Simulation summary

Q: What does DFT (LDA) give for a 2D sheet of SnPbO₂ (Pmm2, orthorhombic) (2 monolayers) (remark: doubtful)?
A: The conduction band minimum below the vacuum level is 3.35 eV.

Q: What does PBE+D3(BJ) give for Ga4Se2STe3 (Cm)?
A: The average DOS within approximately ±0.4 eV of the Fermi level is 0.248 states/eV per atom and the mixing energy relative to Ga₄Se₃Te₃ and Ga₄S₃Te₃ in the Cm structure is -12.47 meV per atom.

Task: estimate the DFT (PBE) result for vanadium incorporated on the tantalum sublattice in TaGeSi (P3₂12, trigonal) (1 out of 9).
Answer: lattice constant a 4.885 Å, cell parameter along the c axis 6.692 Å, ⟨d⟩ from the doped site to its 10 NNs 2.717 Å and lattice volume change on a per-atom basis -1.090 %

Q: What does HSE06@PBE give for W_Mo in a sheet of MoS₂ (1 out of 12)?
A: The conduction band minimum below the vacuum level is 3.87 eV.

Task: estimate the rVV10 result for a neutral W vacancy (site 1 of 2) in WMoTe4 (Pm) (24-atom cell, from the pure elements).
Answer: energy of formation 1.37 eV

Task: estimate the DFT (PBE) result for the (11-20) facet of ferroelectric NbLiO₃ (R3c, rhombohedral) (thickness t = 7.7 Å).
Answer: computed energy band gap 2.90 eV
In the lab, bulk NbLiO3 (R3c) shows a band gap of 3.97 eV (optical absorption edge).

Task: estimate the PET-MAD-S 1.6 (machine-learned potential) result for As_Si in CuLaSi (P6₃/mmc, hexagonal) (1 out of 8).
Answer: substitution energy -1.41 eV

Task: estimate the GLLB-SC result for V_Se× (site 2 of 3) in ordered MoS₀.₅Se₁.₅ (P3m1, trigonal) (24-atom simulation cell).
Answer: computed largest energy gap near the Fermi level 0.505 eV and computed ε(lowest unoccupied) − ε(highest occupied) 0.505 eV

Q: What does PBEsol+D3(BJ) give for 1T-SnSe₂ (P-3m1, trigonal) (remark: doubtful: it includes the strain energy of another functional's geometry)?
A: The formation energy per atom is -0.35 eV atom⁻¹.
In experiments on it, the formation enthalpy is -120 kJ/mol (298 K, thermochemical tables).

Task: estimate the mBJ result for Sb substituting for Ge (next to 4 Ge) in Ge2Si (I-4m2) (1 in 20).
Answer: computed largest energy gap near the Fermi level 1.098 eV and computed ε(lowest unoccupied) − ε(highest occupied) 0.000 eV

Q: What does DFT (LDA) give for Si_Al in Al₂Li₃ (R-3m, rhombohedral) (1 out of 14)?
A: The average DOS within approximately ±0.4 eV of the Fermi level is 0.178 states/eV per atom.

Q: What does r2SCANh give for NdTaO4 (P2/c)?
A: The net magnetization is 0.50 μB/atom.

Q: What does AM05 give for NbW3 (Fm-3m)?
A: The v_L (polycrystal) is 5.259 km s⁻¹, the shear sound speed (polycrystalline) is 2.776 km s⁻¹ and the Debye temperature derived from elastic moduli is 366.9 K.

Task: estimate the DFT (r2SCAN) result for GaIn₂P₃ (Imm2, orthorhombic).
Answer: lattice constant a 4.057 Å, lattice parameter b 12.19 Å, cell parameter along the c axis 5.767 Å, D_calc 4.566 g cm⁻³, mean nearest-neighbour (NN) spacing 2.428 Å and closest atom–atom distance 2.361 Å

Q: What does DFT (r2SCAN) give for a (001) film of Cu3Al2 (about 10 Å thick ({103} on the underlying tetragonal axes), with Sn for the outermost Al)?
A: The computed energy band gap is 0.00 eV.

Task: estimate the DFT (PBE) result for the (10-10) facet of MoVN₂ (P-3m1, trigonal) (thickness t = 7.2 Å).
Answer: workfunction 4.42 eV